Calculated properties

| Formula | Space group | System | Theory | Remark | Result | observed |
|---|---|---|---|---|---|---|
| triclinic NbTaP2 | P1, #1 | Cm-ordered | HSEsol | doubtful: it includes the strain energy of another functional's geometry | energy relative to the Pc order -0.071 meV/atom | - |
| trigonal Zn3SSeTe | P3m1, #156 | (0001) biaxial strain, ε = -1.5% | GW (G0W0 from PBE) | - | calculated band gap 0.89 eV | - |
| gamma-CuTi | P4/nmm, #129 | - | DFT-PBEsol | - | density of states within about 0.2 eV of the Fermi level 0.598 states/eV per atom; mean Fermi velocity 3.828 10⁵ m/s; melting point 1224 K | melting point 1244 K (differential scanning calorimetry) |
| SnSi3Ge4 | P-4m2 | -0.8% uniaxial strain along [001] | DFT-PBE | doubtful: the gap is so narrow that the bands may be inverted | hole mass (harmonic mean over directions) 0.078 m_e | - |
| tetragonal GaInSe2 | P4/mmm, #123 | (001) biaxial strain, ε = +1.5% | SCAN | - | density of states within about 0.2 eV of the Fermi level 0.390 states/eV per atom; mean in-plane stress, positive in tension 0.776 GPa | - |
| rhombohedral SnCs4GeBr12 | R-3m, #166 | [1-100]–[0001] shear strain: +3.38% | PBE+D3 | - | calculated band gap 0.99 eV | - |
| monoclinic TaScSb2Cl2 | P2/m, #10 | - | PBE+D3(BJ) | - | volume 23.0 Å³ per atom | - |
| monoclinic InSc7N8 | C2/m, #12 | +0.75% axial strain in the [010] direction | DFT-PBE | - | lattice constant a 10.15 Å; lattice constant b 4.573 Å; lattice constant c 9.071 Å; density 4.775 g/cm³; mean distance to the nearest neighbour 2.233 Å; shortest distance from Sc to its first shell of neighbours 2.194 Å | - |
| antiperovskite Co3SnC | Pm-3m | -2.4% biaxial strain in the (001) plane | PET-OMat-S (machine-learned potential) | - | energy relative to the unstrained cell 14.61 meV/atom; mean in-plane stress, positive in tension -9.073 GPa | - |
| cubic TaPb2RuO6 | Fm-3m, #225 | -3% biaxial strain in (111), no Poisson relaxation | PET-OMat-S (machine-learned potential) | - | energy relative to the unstrained cell 30.82 meV/atom; mean in-plane stress, positive in tension -13.50 GPa | - |
| InScZnO4 | R3m | +3% uniaxial strain along [1-100] | LAK | - | volume 13.2 Å³ per atom | - |
| tetragonal TiAl2PbO6 | I-42m, #121 | - | RPBE | - | calculated band gap 1.05 eV | - |